Calculated properties

[HISS+SOC] MoYN3(110) slab (P2_1/m), 6.0 Å film: computed band gap = 3.14 eV
[HSE06] Ag2CO3 (P21/m), Ru substituting for Ag, 1 in 12 (remark: doubtful): computed max. energy gap near EF = 1.200 eV; vs experimental value: Ag2CO3 (P21/m): optical gap 2.36 eV (from a Tauc plot for an indirect gap, at an unstated temperature, by diffuse reflectance, on a powder)
[PBEsol] Fr2Se(110) slab (Fm-3m), 11.9 Å film: surface energy per unit area = 0.18 J/m^2
[LAK] Cu5V (P2/m): DOS near EF (about ±0.4 eV) = 0.499 states/eV per atom, spin polarisation near the Fermi level = 19.00 %, largest local spin magnetic moment μ_spin = 2.027 μB
[PBEsol] ZnCuLa2Si2(11-20) slab (P-6m2), 6.2 Å film: surface energy per unit area = 1.42 J/m^2
[PBEsol+D3(BJ)] zinc metasilicate (R32), neutral Si vacancy defect (VSi), 40-atom cell, from the pure elements (remark: doubtful: it includes the strain energy of another functional's geometry): defect formation enthalpy ΔHf = 12.11 eV
[r2SCAN] sodium tetrathiotantalate(100) slab (I-42m), 15.4 Å film: computed lowest direct bandgap = 2.187 eV
[PBEsol] NaInSi2O6 (C2/c), (001) surface, 5.1 Å film: surface energy per unit area = 1.27 J/m^2
[r2SCAN] Fr2Sb3 (Fmmm): hole eff. mass (directional harmonic avg.) = 0.513 m₀
[PBEsol] BaGe3TeSe3 (Cm): hole eff. mass (directional harmonic avg.) = 0.613 m₀
[r2SCAN] MoWCr2C4 (Pmm2), neutral Mo-on-W antisite (MoW), 32-atom cell: DOS near EF (about ±0.4 eV) = 0.279 states/eV per atom
[HSE06] Sr8Pd5Au (I-4), K substituting for Sr (next to 1 Au and 2 Pd), 1 in 16 (remark: doubtful): substitution energy = 0.98 eV